DFT results

Zr3NbSe8 (space group Pmm2) was studied in DFT (LDA), where its near-Fermi-level density of states (DOS, window half-width ≈ 0.4 eV) equals 0.284 states/eV per atom.
ordered TaPtS2.5Se1.5 (space group Pm) was studied in DFT-PBEsol, where its near-Fermi-level density of states (DOS, window half-width ≈ 0.4 eV) equals 0.238 states/eV per atom.
Mo4Mn2InO17 (space group P-3m1) was studied in DFT-r2SCAN, where its maximum local spin moment equals 2.480 μ_B.
ordered Ge0.5Si2Sn0.5C2 (space group Imm2) (-3% (001) biaxial strain) was studied in DFT-PBEsol, where its mean in-plane stress σ∥ (positive = tensile) equals -9.440 GPa.
ordered CdS0.5Se0.5 (space group P4/mmm) (initial symmetry Pmm2) was studied in TPSS, where its formation energy equals -0.51 eV/atom.
Li2MnV3O8 (space group R3m) ([0001] axis strained uniaxially by -0.5%) was studied in DFT-PBE, where its cell volume per atom equals 10.2 Å³/atom.
ordered YIn0.5Ga2.5 (space group I4/mmm) was studied in DFT-PBEsol (remark: doubtful: it includes the strain energy of another functional's geometry), where its formation energy equals -0.53 eV/atom.
Within PW91, LiCd (space group Pm-3m) (at 1 GPa) is found to have a near-Fermi-level density of states (DOS, window half-width ≈ 0.2 eV) of 0.327 states/eV per atom and a ⟨vF⟩ of 11.31 10⁵ m/s.
ordered Hf0.5Zr0.5O2 (space group P-4m2) (+1.5% (001) biaxial strain) was studied in DFT-r2SCAN, where its lowest optical-branch frequency at the BZ center (negative for an imaginary mode) equals 22.13 cm-1.
PbSi4Ge5 (space group I-4m2) (-1% (001) biaxial strain) was studied in DFT-r2SCAN, where its strain energy Es equals 2.046 meV atom⁻¹ and its mean in-plane stress σ∥ (positive = tensile) equals -1.444 GPa.
Within LAK, K4AgAuBi2 (space group C2/m) is found to have an effective mass of electrons of 0.22 m0.
Ni3SnBi (space group P-6m2) was studied in MACE-MPA-0 (machine-learned potential), where its C44 equals 37.85 GPa, its νH equals 0.323, its polycrystalline longitudinal sound velocity equals 4.051 km s⁻¹, its polycrystalline transverse sound velocity equals 2.069 km s⁻¹ and its Debye temperature ΘD from the average sound velocity equals 269.4 K.
Na2PdAs2 (space group Cmcm) was studied in DFT-r2SCAN, where its cell volume per atom equals 22.7 Å³/atom.
hexagonal LaCl3 was studied in DFT-PBEsol, where its static dielectric constant ε0 equals 9.1. Experiment gives it a static permittivity of 9.56 (hexagonal, single crystal, along c, 82 K, IR reststrahlen reflection fit).
Within DFT-PBEsol, KPCO (space group R3m) (remark: without LO-TO splitting) is found to have an ω_max(Γ) of 1794 cm-1.
Within DFT-r2SCAN, Ga5AlSb6 (space group P3m1) (at 6 GPa) is found to have a cell volume per atom of 26.5 Å³/atom.
YSc2AlN4 (space group C2) was studied in DFT-PBEsol, where its cell volume per atom equals 11.4 Å³/atom.
InGa2N3 (space group P63mc) ([11-20] axis strained uniaxially by +3%) was studied in DFT-PBEsol, where its cell volume per atom equals 12.8 Å³/atom.
AlN (space group P63/mmc) was studied in SevenNet-l3i5 (machine-learned potential) (remark: doubtful: it includes the strain energy of another functional's geometry), where its formation energy equals -0.91 eV/atom. In experiments on AlN (P63mc), the formation enthalpy is -76.1 kcal/mol, or -1.65 eV/atom (298 K, dissociation pressure).
AgSe3 (space group Im-3m) was studied in PET-OMat-S (machine-learned potential), where its polycrystalline longitudinal sound velocity equals 3.744 km s⁻¹, its polycrystalline transverse sound velocity equals 1.553 km s⁻¹ and its Debye temperature ΘD from the average sound velocity equals 188.2 K.
Within DFT (LDA), Pb2TiSnO6 (space group Pmm2) is found to have a theoretical energy band gap of 2.11 eV.
YGaO3 (space group R32) was studied in DFT-r2SCAN, where its compression modulus equals 180 GPa.
cinnabar (HgS) (space group P3221) was studied in DFT (LDA), where its Debye temperature ΘD from the average sound velocity equals 172.8 K. In the lab, HgS (phase not stated) shows a Debye temperature of 152 K (calorimetric, extrapolated to 0 K).
Within PBE+D3(BJ), SbInSe2Te (space group R3m) is found to have a cell volume per atom of 27.5 Å³/atom.
Within HSE06@PBE, open-framework Si (Si24) (at 4 GPa) is found to have a theoretical minimum direct band gap of 1.050 eV. As measured, Si (Cmcm) at ambient pressure has a smallest direct gap of 1.51 eV (single crystal, optical absorption).
Al2GaAs3 (space group P3m1) was studied in DFT (LDA), where its cell volume per atom equals 22.3 Å³/atom.
Ga3P2As (space group Cc) (-2% (001) biaxial strain) was studied in DFT-PBE, where its effective mass of electrons equals 0.08 m0.
ordered Ge0.5Sn0.5O2 (space group F-43m) was studied in rigid-ion Morse (force field), where its compression modulus equals 93 GPa.
Within PET-OMat-S (machine-learned potential), RbTlTe2 (space group P63/mmc) is found to have a lowest optical-branch frequency at the BZ center (negative for an imaginary mode) of 15.70 cm-1.
InBNP (space group P3m1) was studied in DFT-r2SCAN, where its compression modulus equals 138 GPa.
SnSi7C8 (space group Cm) (-1.5% uniaxial strain along [001]) was studied in DFT-PBE, where its cell volume per atom equals 11.0 Å³/atom.
ordered BTa0.5Nb0.5O4 (space group I-4m2) ([110] axis strained uniaxially by -1%) was studied in DFT (LDA) (remark: doubtful: the result may have an error that comes from the set-up or the analysis), where its effective mass of electrons equals 3.14 m0.